DFT results

formula & space group & system & method & remark & result & observed \\
\hline
rhombohedral NiTiCl$_{6}$ & #146 & 2D sheet, 1 monolayer & PBE & - & largest spin moment on one atom 1.450 μB & - \\
monoclinic ZnGeO$_{2}$ & #6 & - & PBEsol & - & density 4.976 g/cm³; mean distance to the nearest neighbour 1.907 Å; lattice constant b 3.148 Å; β of the conventional cell 91.92 °; mean distance from Zn to its 3 nearest neighbours 1.924 Å & - \\
orthorhombic TiMoN & #74 & (100) face, 8.3 Å thin film & PBEsol & - & surface energy 2.22 J/m2 & - \\
tetragonal Na$_{2}$MnZnSb$_{2}$ & #115 & neutral Na-site vacancy, 24-atom simulation cell, with respect to the elemental phases & PBE & - & formation energy 1.34 eV & - \\
orthorhombic ordered ZnSe$_{0.5}$S$_{0.25}$Te$_{0.25}$ & #25 & - & WC & doubtful & hole mass (harmonic mean over directions) 0.443 m_e & - \\
tetragonal ordered Mo$_{0.5}$W$_{0.5}$O$_{3}$ & #99 & neutral Mo antisite on the W site, 32-atom simulation cell, with respect to the elemental phases & PET-OMAD-S (machine-learned potential) & - & formation energy 0.91 eV & - \\
rhombohedral Rh$_{2}$S$_{3}$ (rhodium(III) sulfide) & #167 & (0001) face, 7.9 Å thin film & PBE & - & surface energy 0.98 J/m2 & - \\
beta-indium monoselenide & #194 & P-on-Se substitution, 1/16 substitution & r²SCAN+D4 & doubtful: the moment doesn't fit the electron count, so bands are partly filled on this k-mesh & net spin moment of the cell 0.556 μB; largest spin moment on one atom 0.090 μB & - \\
orthorhombic ordered TiSi$_{0.75}$Ge$_{0.25}$ & #69 & Ni-on-Ge substitution, 1/4 substitution & r2SCAN & - & density of states within about 0.4 eV of the Fermi level 0.566 states/eV per atom & - \\
PtSSe & C2/m & neutral S vacancy, 36-atom cell & PBE+D3(BJ) & - & density of states within about 0.4 eV of the Fermi level 0.254 states/eV per atom & - \\
ScAlO3 & R-3 & - & MACE-MPA-0+D3(BJ) (machine-learned potential) & - & volume 10.1 Å³/atom & ScAlO3 (Pnma): volume 9.30 Å³/atom (293 K, diffraction) \\
Pb & - & (0001) film, about 15 Å thick, with Sb for the outermost Pb & LDA & - & density of states within about 0.2 eV of the Fermi level 0.633 states/eV per atom & - \\
FeB-type titanium monoboride & - & Hf-on-Ti substitution, 1/16 substitution & r2SCAN & - & density of states within about 0.4 eV of the Fermi level 0.486 states/eV per atom & - \\
hexagonal NbWO$_{4}$ & #187 & neutral O-site vacancy (next to 3 Nb), supercell of 24 atoms & LDA & doubtful & density of states within about 0.4 eV of the Fermi level 0.329 states/eV per atom & - \\
tetragonal RuNi & #123 & - & PW91 & - & density of states within about 0.2 eV of the Fermi level 1.417 states/eV per atom & - \\
tetragonal Si$_{2}$CGe & #115 & neutral Ge antisite on the Si site (next to 2 C), supercell of 32 atoms & PBEsol & - & density of states within about 0.4 eV of the Fermi level 0.142 states/eV per atom & - \\
orthorhombic FeNiB & #69 & (110) face, 5.3 Å thin film & LDA & doubtful: it includes the strain energy of another functional's geometry & surface energy 3.28 J/m2 & - \\
WMoSi4 & C2/m & (100) surface, 11.7 Å film & PBEsol & - & surface energy 2.73 J/m2 & - \\
WTe$_{2}$ (tungsten ditelluride) & - & Nb-on-W substitution in a sheet, 25% Nb doping & r²SCAN+rVV10 & - & work function 4.87 eV & - \\
SnGeSb4Te8 & Cm & sheet, 1 layer & PBE+D3(BJ) & doubtful & ionization energy 4.95 eV & - \\
ScCuSi & - & (10$\bar{1}$0) surface slab, thickness t ≈ 11 Å (ordered-cell indices), Li substitution at the outermost Sc sites & r²SCAN+D3(BJ) & - & work function 3.88 eV & - \\
rhombohedral ZnSiAsBi & #160 & Sn-on-As substitution, 1/7 substitution & PBEsol & - & substitution energy 1.30 eV & - \\
monoclinic ordered AgInSe$_{1.5}$S$_{0.5}$ & #5 & - & PBE & - & mean distance from Se to its 4 nearest neighbours 2.662 Å; mean distance from S to its 4 nearest neighbours 2.539 Å & - \\
delafossite silver indium oxide & #166 & neutral F in an interstitial position, supercell of 28 atoms & PW91 & doubtful: the moment doesn't fit the electron count, so bands are partly filled on this k-mesh & calculated gap between filled and empty levels 0.000 eV & - \\
hexagonal Ni$_{2}$Ge (dinickel germanide) & #194 & - & PBE & - & density of states within about 0.2 eV of the Fermi level 0.631 states/eV per atom & - \\
rhombohedral ZnSiN$_{2}$ (zinc silicon nitride) & #166 & (11$\bar{2}$0) face, 7.1 Å thin film & revPBE+D3(BJ) & doubtful: it includes the strain energy of another functional's geometry & surface energy 3.30 J/m2 & - \\
anticotunnite sodium sulfide & - & (001) face, 4.2 Å thin film & HSE06@PBE & - & calculated smallest direct gap 2.471 eV & - \\
TiNb3Ru6Al2 & P-3m1 & (10-10) surface, 3.8 Å film & r2SCAN & doubtful: it includes the strain energy of another functional's geometry & surface energy 2.87 J/m2 & - \\
orthorhombic MnCoSi & #62 & - & PBEsol & - & density of states within about 0.4 eV of the Fermi level 0.700 states/eV per atom; spin polarisation near the Fermi level -21.53 %; largest spin moment on one atom 2.692 μB & ordered moment 2.6 μB (for Mn, 4.2 K, neutron diffraction) \\
monoclinic ordered Hf$_{0.5}$Zr$_{0.5}$SeTe & #6 & 2D sheet, 1 monolayer & PBE+D3(BJ) & - & mean distance to the nearest neighbour 2.737 Å; height between the outermost atoms 3.392 Å; lattice constant a 3.821 Å; lattice constant b 6.608 Å & - \\
trigonal ordered Si$_{0.5}$Ge$_{0.375}$Sn$_{0.125}$ & #156 & neutral Si-site vacancy (next to 4 Ge), 32-atom simulation cell, with respect to the elemental phases & PBE & - & formation energy 1.90 eV & - \\
rhombohedral NiSnBr$_{6}$ & #146 & 2D sheet, 2-layer & HSEsol & - & largest spin moment on one atom 1.578 μB & - \\